Crystal; Symmetry; System; experimental value; Functional; Remark; Result
hexagonal TaP; P-6m2; -; TaP (I41md): highest zone-centre phonon 411 cm⁻¹ (single crystal, Raman at room temperature); PET-OMAD-S (machine-learned potential); without LO-TO splitting; highest optical phonon frequency at Γ 372 cm-1
B11 TiAg; P4/nmm; -; TiAg (P4/mmm): volume 17.17 Å³/atom (diffraction); vdW-DF-C09; -; volume per atom 16.7 Å^3/atom
cubic Lu3PbC; Pm-3m; cell parameters taken from Sc3PbC; -; SCAN; -; near-Fermi-level density of states (DOS, window half-width ≈ 0.2 eV) 0.325 states/eV per atom
orthorhombic Sr2PdO3; Immm; -; -; r²SCAN; -; ΔHf -2.32 eV/atom
trigonal CaGaSiH; P3m1; (0001) biaxial strain, ε = -3%; -; MACE-MPA-0 (machine-learned potential); -; lowest q = 0 optical phonon frequency ν_opt (minus sign if imaginary) 149.3 cm-1
cubic BeWO4; F-43m; -; -; GW (G0W0 from PBE); -; theoretical energy band gap 7.15 eV
orthorhombic Mo3Ag; Cmmm; -; -; SevenNet-0 (machine-learned potential); -; ΔHf 0.26 eV/atom
tetragonal Zr2CN; P4/mmm; 1/1 superlattice; -; GGA-PBEsol; -; volume per atom 12.3 Å^3/atom